DFT results

compound, symmetry, functional, remark, result, experiment
rhombohedral strontium uranate (SrUO4), "R-3m, #166", HSE, -, theoretical smallest valence-to-conduction band separation at the same k-point 3.89 eV; theoretical SOC-corrected band gap 3.37 eV; theoretical min. direct gap (incl. SOC) 3.64 eV, -
trigonal Ba3HfTi2O9, "P-3m1, #164", HSE, -, theoretical smallest valence-to-conduction band separation at the same k-point 3.80 eV; theoretical SOC-corrected band gap 3.65 eV; theoretical min. direct gap (incl. SOC) 3.72 eV, -
monoclinic lithium ruthenate (Li2RuO3), "C2/m, #12", HSE, -, theoretical smallest valence-to-conduction band separation at the same k-point 1.71 eV, "Li2RuO3 (monoclinic dimerized honeycomb (valence bond crystal), P21/m): band gap = 0.11 eV (single crystal, 300 K, infrared reflectance with Tauc-Lorentz fit)"
BaPaNbO6, P-31c, HSE, -, theoretical smallest valence-to-conduction band separation at the same k-point 5.05 eV; theoretical SOC-corrected band gap 4.70 eV; theoretical min. direct gap (incl. SOC) 4.75 eV, -
tetragonal Rb2VCl4F, "P4/mmm, #123", r²SCAN+U+rVV10, -, theoretical smallest valence-to-conduction band separation at the same k-point 1.68 eV, -
tetragonal K2Eu2BiSb, "P4mm, #99", HSE, -, theoretical smallest valence-to-conduction band separation at the same k-point 1.44 eV, -
hexagonal Cs3Cr2Cl9, "P63/mmc, #194", HSE, -, theoretical smallest valence-to-conduction band separation at the same k-point 4.09 eV, -
Sr2GaWO6, P21/c, HSE, -, theoretical smallest valence-to-conduction band separation at the same k-point 1.44 eV, -
triclinic V5Sb(PO4)6, "P1, #1", HSE, -, theoretical smallest valence-to-conduction band separation at the same k-point 1.48 eV; theoretical SOC-corrected band gap 1.48 eV, -
monoclinic C6H2Cl4, "P21/c, #14", HSE, -, theoretical smallest valence-to-conduction band separation at the same k-point 4.70 eV; theoretical SOC-corrected band gap 4.49 eV, -
CaMnAl4SiO3(PO4)3(OH)5, C2/m, r²SCAN+U, -, theoretical smallest valence-to-conduction band separation at the same k-point 5.16 eV, -
PbZrO3, Pnma, HSE, -, theoretical smallest valence-to-conduction band separation at the same k-point 3.72 eV; theoretical SOC-corrected band gap 3.37 eV; theoretical min. direct gap (incl. SOC) 3.39 eV, -
orthorhombic SrGd2O4, "Pnma, #62", HSE, -, theoretical smallest valence-to-conduction band separation at the same k-point 5.07 eV, -
TmBi2O4Br, P4/mmm, GW (G0W0 from r²SCAN), 4f levels left out, theoretical smallest valence-to-conduction band separation at the same k-point 3.18 eV; quasi-particle pole strength at the valence band top 0.78; quasiparticle weight at the conduction band minimum 0.83; theoretical SOC-corrected band gap 2.63 eV; theoretical min. direct gap (incl. SOC) 3.01 eV, -
tetragonal Ba2MnSbO6, "I4/mmm, #139", HSE, -, theoretical smallest valence-to-conduction band separation at the same k-point 2.43 eV; theoretical SOC-corrected band gap 1.69 eV, -
RbB3O5, C2/c, HSE, -, theoretical smallest valence-to-conduction band separation at the same k-point 7.61 eV; theoretical SOC-corrected band gap 7.61 eV, -
orthorhombic Cs2LiH3, "Cmcm, #63", HSE, -, theoretical smallest valence-to-conduction band separation at the same k-point 4.07 eV; theoretical SOC-corrected band gap 4.02 eV, -
monoclinic TlCdO(AsO4), "C2/c, #15", HSE, -, theoretical smallest valence-to-conduction band separation at the same k-point 2.57 eV; theoretical SOC-corrected band gap 2.24 eV; theoretical min. direct gap (incl. SOC) 2.56 eV, -
monoclinic tellurium trioxide (TeO3), "C2/m, #12", GW (G0W0 from r²SCAN), -, theoretical smallest valence-to-conduction band separation at the same k-point 4.95 eV; quasi-particle pole strength at the valence band top 0.77; quasiparticle weight at the conduction band minimum 0.82; theoretical SOC-corrected band gap 4.77 eV; theoretical min. direct gap (incl. SOC) 4.95 eV, "TeO3 (VF3-type rhombohedral (phase I, beta-TeO3), R-3c): band gap = 3.25 eV (powder)"
K2Ag2NpSe4, C2/m, r²SCAN+rVV10, -, theoretical smallest valence-to-conduction band separation at the same k-point 0.82 eV; theoretical SOC-corrected band gap 0.64 eV, -
LaMgPH2, P4mm, HSE, -, theoretical smallest valence-to-conduction band separation at the same k-point 1.90 eV; theoretical SOC-corrected band gap 1.62 eV, -
orthorhombic SrGdCuSe3, "Pnma, #62", HSE, -, theoretical smallest valence-to-conduction band separation at the same k-point 1.88 eV, -
orthorhombic LaCrS3, "Pnma, #62", HSE, -, theoretical smallest valence-to-conduction band separation at the same k-point 1.06 eV, -
monoclinic Li4SnGeO6, "C2, #5", HSE, -, theoretical smallest valence-to-conduction band separation at the same k-point 5.78 eV; theoretical SOC-corrected band gap 5.59 eV; theoretical min. direct gap (incl. SOC) 5.78 eV, -
Cs2SiS3, C2/m, HSE, -, theoretical smallest valence-to-conduction band separation at the same k-point 4.11 eV; theoretical SOC-corrected band gap 4.07 eV, -
rhombohedral NaLi2LaBr6, "R3, #146", HSE, -, theoretical smallest valence-to-conduction band separation at the same k-point 5.60 eV; theoretical SOC-corrected band gap 5.33 eV; theoretical min. direct gap (incl. SOC) 5.52 eV, -
monoclinic strontium magnesium molybdate (Sr2MgMoO6), "P21/c, #14", HSE, -, theoretical smallest valence-to-conduction band separation at the same k-point 3.56 eV; theoretical SOC-corrected band gap 3.56 eV, "Sr2MgMoO6 (I4/m): band gap = 2.7 eV (powder, diffuse reflectance)"
(NH4)2MoS4, Pnma, HSE, -, theoretical smallest valence-to-conduction band separation at the same k-point 2.29 eV; theoretical SOC-corrected band gap 2.29 eV, -
Cu2ZrS3, P21/m, HSE, -, theoretical smallest valence-to-conduction band separation at the same k-point 1.42 eV; theoretical SOC-corrected band gap 1.35 eV, -
KCdMnBr5, C2/c, HSE, -, theoretical smallest valence-to-conduction band separation at the same k-point 3.84 eV, -
monoclinic Li3Y(BO3)2, "P21/c, #14", HSE, -, theoretical smallest valence-to-conduction band separation at the same k-point 7.08 eV; theoretical SOC-corrected band gap 6.98 eV, -
triclinic C9H17CoN6, "P-1, #2", HSE, -, theoretical smallest valence-to-conduction band separation at the same k-point 5.80 eV; theoretical SOC-corrected band gap 5.72 eV, -